Simulation summary

HSE06+D3 gives C$_{20}$H$_{46}$N$_{2}$O$_{2}$Zn$_{2}$ (P$\bar{1}$) a theoretical band gap of 5.2 eV.
DFT-HSE06 gives Zn$_{2}$Sc$_{3}$AlO$_{8}$ (R$\bar{3}$m) a theoretical band gap of 5.0 eV.
DFT-PBEsol gives TiMo$_{5}$ (P$\bar{3}$m1) a theoretical band gap of 0.0 eV.
DFT-HSE06 predicts that 2H-tungsten disulfide has a theoretical band gap of 1.6 eV. As measured, WS2 (P63/mmc) has a band gap of 1.35 eV (layer-type).
evGW0@PBEsol gives Li$_{2}$MgI$_{4}$ (Imma) a theoretical band gap of 4.0 eV.
sX-LDA gives Zr$_{4}$S$_{2}$Se$_{5}$Te (P3m1) ((0001) biaxial strain, ε = -0.75%) a theoretical band gap of 0.0 eV.
DFT-HSE06 predicts that La$_{2}$BiAs (P4/mmm) (external pressure of 1 GPa) has a theoretical band gap of 0.0 eV.
HSE12s predicts that SrFeCr$_{2}$O$_{8}$ (P$\bar{3}$m1) (uniaxial strain ∥ [11$\bar{2}$0]: +1%) has a theoretical band gap of 0.0 eV.
PBEsol+D3(BJ) predicts that rhombohedral bismuth selenide (uniaxial strain ∥ [1$\bar{1}$00]: +1.5%) has a theoretical band gap of 0.3 eV. When unstrained Bi2Se3 (tetradymite, R-3m) is measured, the band gap is 0.27 eV (298 K).
HSE12s+SOC gives LuAsSb (P4/nmm) (on the lattice of CeAsSb) a theoretical band gap of 0.0 eV.
DFT-HSE06 gives Mg2CdZnO4 (P3m1) (+1.2% biaxial strain in the (0001) plane) a theoretical band gap of 2.3 eV.
DFT-HSE06 predicts that AgAlS$_{2}$ (silver aluminum sulfide) (Ama2) has a theoretical band gap of 1.3 eV. As measured, AgAlS2 (I-42d) has a band gap of 3.13 eV (single crystal, room-temperature gap).
r2SCAN+D4 gives Al$_{3}$N$_{2}$As (I$\bar{4}$m2) a theoretical band gap of 0.0 eV.
DFT-HSE06 gives CoPtGeSi (Pmc2$_{1}$) a theoretical band gap of 0.0 eV.
DFT (LDA) predicts that Y$_{2}$NiPdAs$_{2}$ (Pmc2$_{1}$) (uniaxial strain ∥ [010]: +1.6%) has a theoretical band gap of 0.0 eV.
revTPSS predicts that Nd$_{2}$FeCoO$_{6}$ (P4/mmm) (external pressure of 5 GPa) has a theoretical band gap of 0.0 eV.